r2SCAN+rVV10 run on Pd₂RhTe₆ (C2/m) finished: energy of formation = -0.38 eV per atom
r2SCAN+U run on Cl₆Ga₂Np (P4₂/mnm) finished: energy of formation = -1.48 eV per atom
DFT (r2SCAN) run on Pd₁₃Se₂ (P1̄) finished: energy of formation = -0.08 eV per atom
r2SCAN+rVV10 run on C14H14I2N2O2Pt (P21/c) finished: energy of formation = -0.15 eV per atom
DFT (r2SCAN) run on Rh₆Si₄U (P6̄m2) finished: energy of formation = -0.96 eV per atom
DFT (r2SCAN) run on GaScZn₂ (P4/mmm) finished: energy of formation = -0.40 eV per atom
DFT (r2SCAN) run on HfRh₂Sn (Fm3̄m) finished: energy of formation = -0.80 eV per atom
DFT (r2SCAN) run on Pt₉Ti₂V (P4/mmm) finished: energy of formation = -0.79 eV per atom
r2SCAN+rVV10 run on PTe₃Y₄ (Cmmm) finished: energy of formation = -1.69 eV per atom
r2SCAN+rVV10 run on Br₃Cs₂Rb (P3̄m1) finished: energy of formation = -2.00 eV per atom
r2SCAN+rVV10 run on PbAs4Te7 (P-3m1) finished: energy of formation = -0.05 eV per atom
DFT (r2SCAN) run on CPdZr₂ (Cmcm) finished: energy of formation = -0.81 eV per atom
DFT (r2SCAN) run on Sc3Au2Ga4 (C2/m) finished: energy of formation = -0.74 eV per atom
DFT (r2SCAN) run on FeNi₅ (Cmmm) finished: energy of formation = -0.09 eV per atom
DFT (r2SCAN) run on CsF₈HgPd₂ (P1̄) finished: energy of formation = -1.73 eV per atom
DFT (r2SCAN) run on IrMnNiV (Pmmm) finished: energy of formation = -0.39 eV per atom
r2SCAN+rVV10 run on Ba₄S₁₀U₃ (I4/mmm) finished: energy of formation = -2.07 eV per atom
DFT (r2SCAN) run on F₈KLi₂Si (P1̄) finished: energy of formation = -3.03 eV per atom
DFT (r2SCAN) run on LaPd₄Pt₂ (I4/mmm) finished: energy of formation = -0.58 eV per atom
DFT (r2SCAN) run on MoCr8 (I4/mmm) finished: energy of formation = 0.06 eV per atom
DFT (r2SCAN) run on Ni9Zn2Sn (P4/mmm) finished: energy of formation = -0.10 eV per atom
r2SCAN+rVV10 run on Cs₂H₂S₄Th (P1̄) finished: energy of formation = -1.39 eV per atom
DFT (r2SCAN) run on Zn₂TiO₄ (zinc orthotitanate) (C2) finished: energy of formation = -2.35 eV per atom [experimental value: Zn2TiO4 (Fd-3m): formation enthalpy = -1650 kJ/mol (298 K, experimental value quoted from Kubaschewski's tables)]
r2SCAN+rVV10 run on I₇In₃Th (Cm) finished: energy of formation = -0.86 eV per atom
DFT (r2SCAN) run on CeTh2N4 (Pbam) finished: energy of formation = -1.74 eV per atom
DFT (r2SCAN) run on LaNiSi2 (R-3m) finished: energy of formation = -0.80 eV per atom
DFT (r2SCAN) run on HfNbSi (I4/mmm) finished: energy of formation = -0.74 eV per atom
DFT (r2SCAN) run on Al₂Ti₉Zn (P4/mmm) finished: energy of formation = -0.22 eV per atom
r2SCAN+rVV10 run on Sr3BiN (P63/mmc) finished: energy of formation = -1.09 eV per atom
DFT (r2SCAN) run on Ba3Mg4Ge4 (Immm) finished: energy of formation = -0.55 eV per atom
DFT (r2SCAN) run on GeLaZn (P6̄m2) finished: energy of formation = -0.79 eV per atom
DFT (r2SCAN) run on MoTaTi (P3m1) finished: energy of formation = -0.09 eV per atom